compound	space group	case	method	result	experiment
Zr₃Sn	Pm3̄m, cubic	-	r2SCAN with the coupling to phonons	Sommerfeld constant γ from r2SCAN 17.92 mJ/(mol K²)	-
calcium tellurite	Pnma, orthorhombic	temperature: 300, mass of: Ca, mass: 200.0	Boltzmann equation in r2SCAN, with Ca's mass set to 200	orientation-averaged phonon thermal conductivity at 300 K from the Boltzmann transport equation using r²SCAN and a modified mass for one element 4.63 W/(m K); lattice thermal conductivity along the most conductive direction at 300 K (BTE, r2SCAN, atomic mass of one element changed) 4.99 W/(m K); κ_lat along the lowest-conductivity axis (T = 300 K, BTE, r²SCAN, mass of one atomic species changed) 3.93 W/(m K); lattice thermal conductivity anisotropy κ_max/κ_min at 300 K with one element's mass changed (BTE, r2SCAN) 1.27; isotopically pure average lattice thermal conductivity at 300 K (r2SCAN, BTE, one element's mass changed) 4.73 W/(m K); mean phonon Γ/ω at 300 K (r2SCAN BTE, atomic mass of one species altered) 2.45 %	-
Ir₄Si₃As	Cmc2₁, orthorhombic	-	r2SCAN	D_calc 13.13 g/cc; cohesive energy per atom 6.29 eV per atom; electronic DOS g(E_F) 0.19 per eV per atom	-
TaNbN₂	P6̄, hexagonal	-	r2SCAN	volume per atom 11.4 Å^3/atom	-
AgInSiSe₄	I4̄, tetragonal	-	r2SCAN+rVV10	shear modulus μ 16 GPa; Young modulus 43 GPa	-
Ta₄CoSi	P4/mbm, tetragonal	-	r2SCAN, intrinsic part, bands filled at 300 K	r2SCAN spin Hall conductivity with spin polarization parallel to the spin current 203 ħ/e S/cm; r2SCAN SHC -427 ħ/e S/cm	-
germanium dioxide	C2/m, monoclinic	temperature: 300	HSE06	lattice thermal cond. κ_latt ∥ c (T = 300 K, HSE06, Boltzmann eq.) 23.82 W/(m K)	GeO2 (P42/mnm): thermal conductivity 52.9 W/(m K) (film, 1100 nm, along c, 300 K, time-domain thermoreflectance)
SrMg2N2	P63/mmc	-	HSE06	E_form -0.69 eV per atom	-
Mg₂PdAgSnSb	Pmm2, orthorhombic	-	r2SCAN+rVV10, from the optical spectrum	conduction-electron plasma energy 5.57 eV	-
CuBe₂BS₄	I4̄, tetragonal	temperature: 300	HSE06	lattice thermal cond. κ_latt ∥ c (T = 300 K, HSE06, Boltzmann eq.) 21.27 W/(m K)	-
Pt2HfO6	P-31m	temperature: 300	Boltzmann equation in PET-MAD, on a structure that the potential relaxed and DFT didn't	wave-like tunneling fraction of κ_L at 300 K from the Boltzmann transport equation with a machine learning potential 1.00 %; fractional four-phonon scattering rate Γ_4/Γ_tot of heat-carrying phonons at 300 K from the Boltzmann transport equation (BTE) using an ML interatomic potential 3.0 %; phonon mean free path at 50% cumulative lattice thermal conductivity at 300 K (BTE, machine-learning potential) 104.1 nm; a-axis lattice thermal conductivity at 300 K (BTE, machine-learned potential) 32.38 W/(m K); κ_L along b at 300 K (BTE, MLIP) 32.38 W/(m K); κ_L along c at 300 K (MLIP-BTE) 21.22 W/(m K)	-
MoRu₃Os₄	P6̄m2, hexagonal	-	r2SCAN	E_form -0.05 eV per atom	-